Simulation summary

In the lab, La2Sn2O7 (Fd-3m) shows a formation enthalpy of -3091 kJ/mol (drop solution calorimetry with the oxides' enthalpies). With hybrid DFT (HSE06), we obtain for pyrochlore La2Sn2O7 an energy of formation of -2.64 eV/atom.
Calculations on the (20-3) surface of Ta2W3Si10 [C2/m] with DFT (r2SCAN) yield a work function of 4.35 eV.
With DFT (r2SCAN), we obtain for MgCdInAsSe2 [P3m1] a bulk modulus of 52 GPa.
Calculations on BeAl2GeN4 [Pmn21] with DD-RSH-CAM with spin-orbit coupling yield a calculated excess of the least direct gap over the band gap by DD-RSH-CAM of 0.00 eV.
With DFT (r2SCAN), we obtain for Ti8N7 [Fmmm] a calculated band gap of 0.00 eV.
With r2SCAN+D4, we obtain for Ge(SeO4)2 [P-3] a volume of 12.6 Å³/atom.
Calculations on Co2(TeO3)F2 [Pnma] with r2SCAN+U yield an energy of formation of -1.69 eV/atom.
With r2SCAN+rVV10, we obtain for KTlSe [R3m] a volume of 33.8 Å³/atom.